At the r2SCAN+rVV10 level, HfCuSi (P63/mmc) shows a formation energy of -0.60 eV/atom.
According to SevenNet-0 (machine-learned potential), tetragonal Ag2Cu4MoTi (P-4m2) has a formation energy of 0.18 eV/atom.
According to DFT (PBEsol), orthorhombic Mn3NiPt4 (Cmmm) (ε_[100] = +2.4%, uniaxial) has a density of states within about 0.4 eV of the Fermi level of 0.891 states/eV per atom, a largest spin moment on one atom of 3.493 μB, an energy relative to the unstrained cell of 4.748 meV/atom and a uniaxial stress, positive in tension of 4.784 GPa.
According to HSE06 hybrid DFT, hexagonal BaNi2Si (P6_3/mmc) has a formation energy of -0.43 eV/atom.
According to rVV10, C20H10N4S2 (P-1) (at 1 GPa) has a lowest optical phonon at the zone centre (negative if imaginary) of 27.26 cm⁻¹.
According to DFT (PBEsol), tetragonal Hf2PtV (P4/mmm) has a formation energy of -0.51 eV/atom.
At the DFT (PBEsol) level, rhombohedral LiPo2Y (R-3m) (remark: without LO-TO splitting) shows a highest zone-center phonon frequency of 218 cm-1.
At the rev-vdW-DF2 level, LiI (P63/mmc) shows a shear modulus (Hill average) of 12.91 GPa, a Young's modulus (Hill average) of 32.49 GPa, a Poisson's ratio (Hill average) of 0.258, a longitudinal speed of sound in a polycrystal of 3.060 km/s and a transverse speed of sound in a polycrystal of 1.748 km/s. Experimentally, LiI (Fm-3m) has a Poisson's ratio of 0.264 (single crystal, 300 K), a longitudinal speed of sound of 2.85 km/s (298 K) and a transverse speed of sound of 1.608 km/s (isotropic speed). Experimentally, LiI (NaCl structure, Fm-3m) has a shear modulus of 10.89 GPa (polycrystal, 298 K, Voigt-Reuss-Hill average of single-crystal constants, from single-crystal elastic constants) and a Young's modulus of 27.45 GPa (polycrystal, 298 K, Voigt-Reuss-Hill average of single-crystal constants, from single-crystal elastic constants).
At the PET-OMat-S (machine-learned potential) level, tetragonal AgGa3Sr (I4mm) shows a shear modulus (Hill average) of 20.58 GPa, a Young's modulus (Hill average) of 54.10 GPa, an elastic constant C11 of 76.56 GPa, an elastic constant C12 of 25.26 GPa, an elastic constant C13 of 39.35 GPa and an elastic constant C33 of 78.20 GPa.
According to r2SCAN meta-GGA, trigonal BeCd3Mg2Te6 (P3m1) (biaxially strained by -1.5% in the (0001) plane) has a hole mass (harmonic mean over directions) of 0.343 m_e, an energy relative to the unstrained cell of 3.527 meV/atom and a mean in-plane stress, positive in tension of -1.097 GPa.
According to HSE06 hybrid DFT, monoclinic CoGdPbSi2 (C2) (remark: doubtful: it includes the strain energy of another functional's geometry) has an energy relative to the I4mm order of -5.528 meV/atom.
At the HSE06 hybrid DFT level, tetragonal Au3Y4Zn (P4/mmm) (biaxially strained by -1% in the (001) plane) shows a density of states within about 0.2 eV of the Fermi level of 0.463 states/eV per atom, an energy relative to the unstrained cell of 2.260 meV/atom and a mean in-plane stress, positive in tension of -1.468 GPa.
According to DFT (PBEsol), rhombohedral CGe (R3m) has a volume of 11.9 Å³/atom.
At the PBEsol+DMFT level, cubic IrMoTaV (F-43m) shows a largest lasting moment of a d shell in the paramagnet of 0.364 μB, a largest instantaneous moment of a d shell of 1.893 μB and a mass enhancement of the quasiparticles of 1.212.
According to HISS, rhombohedral CdGd3O (R-3m) (ε_[0001] = -2%, uniaxial) has a net magnetic moment of 0.00 μB/atom.
According to DFT-LDA, triclinic C12H10Br2CdN2O4 (P-1) has a hole mass (harmonic mean over directions) of 1.183 m_e.